r2SCAN+rVV10 gives TiSiO4 (space group I41md) a mean atomic volume of 9.0 A^3/atom.
PBEsol gives Y2NaAgS4 (space group Pm) a mean atomic volume of 22.7 A^3/atom.
rVV10 predicts that Ti<sub>3</sub>Te<sub>5</sub>Se (space group R3, No. 146) has a mean atomic volume of 27.2 A^3/atom.
PET-OMAD-S (machine-learned potential) predicts that CaYRh<sub>4</sub> (space group F-43m, No. 216) has a mean atomic volume of 17.1 A^3/atom.
r2SCAN gives MgIrZn (space group Imma) a mean atomic volume of 15.6 A^3/atom.
PET-MAD-S 1.6 (machine-learned potential) gives SrPb<sub>2</sub>Te<sub>3</sub> (space group P-3m1, No. 164) a mean atomic volume of 35.8 A^3/atom.
rMS-RPBEl gives Rb<sub>2</sub>HOBr (space group P2<sub>1</sub>/m, No. 11) (-0.5% uniaxial strain along [001]) a mean atomic volume of 30.6 A^3/atom.
HSE06 predicts that CuAgCdSiS<sub>2</sub>Te<sub>2</sub> (space group C2, No. 5) has a mean atomic volume of 25.2 A^3/atom.
HSE06 gives CdPb3Se4 (space group Pm-3m) a mean atomic volume of 27.9 A^3/atom.
MACE-MPA-0 (machine-learned potential) predicts that C15 NbCr2 (space group Fd-3m) (+1.5% biaxial strain in the (001) plane) has a mean atomic volume of 14.2 A^3/atom. When unstrained NbCr2 (Fd-3m) is measured, the volume is 14.13 Å³/atom (diffraction).
PBEsol predicts that SnGeSi4 (space group P3m1) (-1.6% uniaxial strain along [0001]) has a mean atomic volume of 22.4 A^3/atom.
PET-OMat-S (machine-learned potential) gives La2CuAl (space group Pmm2) a mean atomic volume of 25.2 A^3/atom.
r2SCAN predicts that HfTiSn (space group I4mm, No. 107) has a mean atomic volume of 20.0 A^3/atom.
PBEsol gives Au<sub>2</sub>InSn (space group Pm, No. 6) a mean atomic volume of 20.9 A^3/atom.
LDA predicts that zinc-blende carborundum has a mean atomic volume of 10.1 A^3/atom. Measurements on it find a volume of 10.35 Å³/atom (diffraction).
LDA predicts that In<sub>3</sub>AlAs<sub>2</sub>Sb<sub>2</sub> (space group Fmm2, No. 42) has a mean atomic volume of 28.8 A^3/atom.
r2SCAN gives Zr<sub>3</sub>NbSi<sub>2</sub>C<sub>2</sub> (space group P3m1, No. 156) a mean atomic volume of 15.6 A^3/atom.
PET-OMat-S (machine-learned potential) gives HgPd<sub>2</sub>Cu<sub>3</sub> (space group P-3m1, No. 164) a mean atomic volume of 14.5 A^3/atom.
HSE06 predicts that In<sub>2</sub>Ga<sub>2</sub>AlAs<sub>5</sub> (space group I-4m2, No. 119) (-1.6% biaxial strain in the (001) plane) has a mean atomic volume of 24.6 A^3/atom.
r2SCAN+D4 predicts that Al<sub>3</sub>BN<sub>4</sub> (space group P-43m, No. 215) (+0.5% biaxial strain in the (110) plane) has a mean atomic volume of 9.2 A^3/atom.
LDA predicts that K<sub>4</sub>NiSb<sub>2</sub>S<sub>8</sub> (space group P-1, No. 2) has a mean atomic volume of 25.7 A^3/atom.
r2SCAN+SOC gives NbRu<sub>2</sub>Pt (space group C2/m, No. 12) a mean atomic volume of 14.8 A^3/atom.
r2SCAN+D4 predicts that B<sub>4</sub>PAs<sub>2</sub>Sb (space group R3m, No. 160) has a mean atomic volume of 14.1 A^3/atom.
PBEsol predicts that Ta<sub>2</sub>NbIn (space group P4/mmm, No. 123) has a mean atomic volume of 18.4 A^3/atom.